At the r2SCAN level, Cu2In3Y3 (space group #189) shows a unit cell dimension a of 7.460 Å, a unit-cell edge length c of 3.803 Å, a crystallographic density Dx of 6.689 g cm⁻³, a mean distance to the closest neighbouring atom of 2.910 Å and a closest atom–atom distance of 2.886 Å.
At the r²SCAN+D3(BJ)-ATM level, the (100) Ca2O3Zn surface (space group #71) (9.7 Å thick film) shows an IP of 4.00 eV.
At the mBEEF level, C12Mg7Na (space group #1) (dopant pair: middle) (remark: doubtful: it includes the strain energy of another functional's geometry) shows a pairwise interaction energy ΔE_int (positive = repulsive) of 0.078 eV.
According to HSE06, Au2CuSn3 (space group P6322) (remark: doubtful: it includes the strain energy of another functional's geometry) has a formation energy of -0.09 eV per atom.
According to PBEsol, AgAu3BaMg6 (space group #38) has an average DOS within approximately ±0.4 eV of the Fermi level of 0.498 states/eV per atom and a mixing enthalpy with respect to P-6m2 BaMg6Ag4 and P-6m2 BaMg6Au4 of -6.703 meV/atom.
According to LDA, a neutral In-on-Se antisite (3-fold site) in YInSe2 (space group R3m) (28-atom cell, from the pure elements) (remark: doubtful: it includes the strain energy of another functional's geometry) has a formation energy E_f of 3.27 eV.
At the vdW-DF3-opt1 level, the point defect Hf_Ta (10-fold site) in S2Ta3 (space group #139) (sublattice concentration 1/15) shows an average DOS within approximately ±0.4 eV of the Fermi level of 0.520 states/eV per atom.
According to HSE06, the (100) BiCa2F surface (space group #129) (11.6 Å thick film) has a calculated band gap Eg of 1.13 eV.
According to HSE06, the (110) AuMg3Zn2 surface (space group #123) (7.0 Å thick film) (remark: doubtful: it includes the strain energy of another functional's geometry) has a specific surface energy of 0.76 J m-2.
According to r2SCAN, the (11-20) BiLaPt surface (space group #186) (7.1 Å thick film) has a calculated band gap Eg of 0.18 eV.
According to PBEsol, CoMn4Pt (space group #11) (remark: doubtful) has a mean Pt–neighbor distance (12 nearest neighbors) of 2.564 Å.
According to r²SCAN+D3(BJ), AgCN4H4 (space group #2) has a calculated largest gap near EF of 3.064 eV and a calculated energy gap between occupied and unoccupied states of 3.064 eV.
Measurements on SnNb2O6 (C2/c) find a volume of 12.87 Å³/atom (diffraction). At the PBEsol level, SnNb2O6 (space group C2/c) shows an atomic volume of 12.9 Å³/atom.
At the r2SCAN level, Cu2AgZn4 (space group C2/m) shows a calculated band gap Eg of 0.00 eV.
At the HSE06 level, BiScSe4Tl2 (space group #10) shows a calculated largest gap near EF of 0.810 eV and a calculated energy gap between occupied and unoccupied states of 0.810 eV.
At the HSE12s level, Mn substituting for Ru in LaYRu4 (space group F-43m) (1 in 16) shows an average DOS within approximately ±0.4 eV of the Fermi level of 0.546 states/eV per atom, a near-EF spin polarization of -15.29 % and a maximum atom-resolved spin moment of 4.252 μB.
According to r2SCAN, the (101) ordered Ta0.2Nb0.8Mn surface (space group #123) (11.9 Å thick film) has a work function of 3.77 eV.
At the HSE06 level, the point defect V_Ir^0 in CoFe4IrSi2 (space group #115) (32-site supercell, all Δμ = 0 relative to the elemental phases) (remark: doubtful: it includes the strain energy of another functional's geometry) shows a formation energy E_f of 2.92 eV.
According to PBEsol, Cd substituting for Hg in Ag2HgSnSSe3 (space group Cm) (1 in 4) has a ΔE_sub of -0.73 eV.
According to PBEsol, a (001) slab of CaF6In (approximately 13 Å thick, with Cl on the outermost F sites) has an average DOS within approximately ±0.2 eV of the Fermi level of 1.953 states/eV per atom.
According to r2SCAN, Co5Fe3Pt (space group #44) (remark: doubtful: the cell and its end members may not have kept one structure) has a mixing enthalpy with respect to I4/mmm Co8Pt and I4/mmm Fe8Pt of 17.23 meV/atom.
At the OFR2 level, InS (space group #166) shows a hole effective mass (harmonic mean over directions) of 0.366 m0.
According to r2SCAN, a (010) slab of Rh2Sc7Se2 (around 14 Å in thickness, indices relative to the ordered structure's axes, outermost Rh exchanged for Co) has a net magnetic moment μ of 0.01 μ_B/atom.
At the PBEsol level, Ag3AuCr2Pd2 (space group #69) shows a mixing enthalpy with respect to P4/mmm CrPdAu2 and P4/mmm CrPdAg2 of -9.607 meV/atom, a Poisson's ratio (Voigt–Reuss–Hill average) of 0.335, a longitudinal sound velocity vl (polycrystalline) of 4.419 km/s, a transverse wave speed cT in a polycrystalline solid of 2.199 km/s and a Debye temperature derived from elastic moduli of 294.3 K.